First-principles data

At the DFT (PBE) level, rock-salt MgSe [Fm-3m] (-0.75% uniaxial strain along [110]) shows a static dielectric constant ε_0 of 19.4.
At the DFT (PBEsol) level, rock-salt cesium chloride [Fm-3m] shows a static dielectric constant ε_0 of 6.1. Experiment gives CsCl (Pm-3m) a static permittivity of 7.2 (infrared reflectivity oscillator fit).
At the DFT (PBE) level, sphalerite (zinc sulfide) shows a static dielectric constant ε_0 of 9.4. When it is measured, the static permittivity is 8.9 (300 K, oscillator fit to infrared reflectivity).
According to DFT (PBEsol), rhombohedral MgPbO3 [R3c] (remark: doubtful) has a static dielectric constant ε_0 of 14.7.
At the DFT (PBE) level, MgGeO3 [R32] (at 8 GPa) shows a static dielectric constant ε_0 of 11.0. Experimentally, MgGeO3 (Pbca) at ambient pressure has a static permittivity of 6.8 (polycrystal, microwave dielectric measurement).
At the DFT (PBEsol) level, LuYAl2O6 [Imm2] shows a static dielectric constant ε_0 of 29.8.
According to DFT (PBEsol), cubic lutetium pyrosilicate (Lu2Si2O7) [Fd-3m] has a static dielectric constant ε_0 of 17.5.
According to DFT (PBEsol), rhombohedral ScAlN2 [R-3m] has a static dielectric constant ε_0 of 31.4.
At the r2SCAN meta-GGA level, 2H-CuGaO2 [P63/mmc] (+2% biaxial strain in the (0001) plane) shows a static dielectric constant ε_0 of 10.1.
According to DFT (PBE), marcasite-type osmium diphosphide (remark: doubtful) has a static dielectric constant ε_0 of 30.3.
According to DFT (PBEsol), Ba2ZrSnO6 [P4/mmm] (+2.4% biaxial strain in the (110) plane) has a static dielectric constant ε_0 of 42.6.
According to DFT (PBEsol), SrFI [P4/nmm] has a static dielectric constant ε_0 of 7.8.